How well do first-principles methods describe CsCl-type LuAu?

### Band gap
| source | value | notes |
|---|---|---|
| LAK | 0.00 eV | calculated |
| r2SCAN+SOC | 0.00 eV | calculated |
| GGA-PBE | 0.00 eV | calculated |
| revPBE+D3(BJ)+SOC | 0.00 eV | calculated |
| GGA-PBEsol | 0.00 eV | calculated |
| DFT-LDA | 0.00 eV | calculated |
| RPBE | 0.00 eV | calculated |
| LDA (VWN) | 0.00 eV | calculated |
| MS2 | 0.00 eV | calculated |
| WC | 0.00 eV | calculated |
| PBE+D3(BJ) | 0.00 eV | calculated |
| SCAN | 0.00 eV | calculated |
| r2SCAN+rVV10 | 0.00 eV | calculated |
| r²SCAN | 0.00 eV | calculated |
| measured | 0 eV | CsCl type, a metal, no gap |

### Volume
| source | value | notes |
|---|---|---|
| SevenNet-l3i5 (machine-learned potential) | 22.06 Å³/atom | calculated |
| SevenNet-0 (machine-learned potential) | 22.02 Å³/atom | calculated |
| DFT-LDA | 20.34 Å³/atom | calculated |
| AM05 | 20.97 Å³/atom | calculated |
| WC | 21.11 Å³/atom | calculated |
| GGA-PBEsol | 21.04 Å³/atom | calculated |
| LAK | 22.25 Å³/atom | calculated |
| r²SCAN | 21.54 Å³/atom | calculated |
| CHGNet 0.3.0 (machine-learned potential) | 22.06 Å³/atom | calculated |
| GGA-PBE | 22.1 Å³/atom | calculated |
| MACE-MPA-0 (machine-learned potential) | 22.02 Å³/atom | calculated |
| PET-OMat-S (machine-learned potential) | 21.92 Å³/atom | calculated |
| SCAN | 20.83 Å³/atom | calculated |
| PET-MAD-S 1.6 (machine-learned potential) | 21.31 Å³/atom | calculated |
| measured | 21.35 Å³/atom | diffraction |

### Superconducting temperature
| source | value | notes |
|---|---|---|
| anisotropic Eliashberg theory in PBEsol | 0.4 K | calculated |
| isotropic Eliashberg theory in PBEsol | 0.3 K | calculated |
| measured | 0.35 K | - |
| measured | 0.37 K | CsCl type |

### Lattice constant a
| source | value | notes |
|---|---|---|
| GGA-PBE | 3.537 Å | calculated |
| GGA-PBEsol | 3.478 Å | calculated |
| r²SCAN | 3.508 Å | calculated |
| measured | 3.495 Å | diffraction |